DFT results

Task: estimate the r2SCAN+U result for Ca₃Cr₃(PO₄)₄ (space group #2).
Answer: calculated direct band gap deformation potential ∂Eg,dir/∂ln V 2.26 eV, d ln μ/d ln V of the magnetic moment μ 0.05 and hydrostatic bulk modulus 75.5 GPa

Task: estimate the DFT (r2SCAN) result for CuCdVO4 (space group Cmcm).
Answer: calculated direct band gap deformation potential ∂Eg,dir/∂ln V 1.08 eV and hydrostatic bulk modulus 109 GPa

Task: estimate the r2SCAN+rVV10 result for As₂Se₃ (space group #166).
Answer: calculated direct band gap deformation potential ∂Eg,dir/∂ln V 4.67 eV and hydrostatic bulk modulus 34.4 GPa
Experimentally, As2Se3 (amorphous) has a bulk modulus of 14 GPa (adiabatic).

Task: estimate the DFT (r2SCAN) result for alpha-KGdW₂O₈.
Answer: calculated direct band gap deformation potential ∂Eg,dir/∂ln V 0.97 eV, d ln μ/d ln V of the magnetic moment μ 0.01 and hydrostatic bulk modulus 97.9 GPa

Task: estimate the DFT (r2SCAN) result for Ca₄Nb₂O₉ (space group #14).
Answer: calculated direct band gap deformation potential ∂Eg,dir/∂ln V -0.06 eV and hydrostatic bulk modulus 130 GPa

Task: estimate the r2SCAN+U result for triclinic FeVO₄ (space group #2).
Answer: calculated direct band gap deformation potential ∂Eg,dir/∂ln V 0.08 eV, d ln μ/d ln V of the magnetic moment μ 0.06 and hydrostatic bulk modulus 94.3 GPa
When it is measured, the bulk modulus is 80 GPa (give or take 4, by x-ray diffraction under pressure, on a single crystal).

Q: What does DFT (r2SCAN) give for spinel MnCr₂S₄ (space group #227)?
A: The calculated direct band gap deformation potential ∂Eg,dir/∂ln V is 0.43 eV, the d ln μ/d ln V of the magnetic moment μ is 0.36 and the hydrostatic bulk modulus is 88.3 GPa.

Q: What does r2SCAN+rVV10 give for ZnTe (space group #136)?
A: The calculated direct band gap deformation potential ∂Eg,dir/∂ln V is -4.79 eV and the hydrostatic bulk modulus is 46.9 GPa.
Experiment gives ZnTe (F-43m) a bulk modulus of 51 GPa.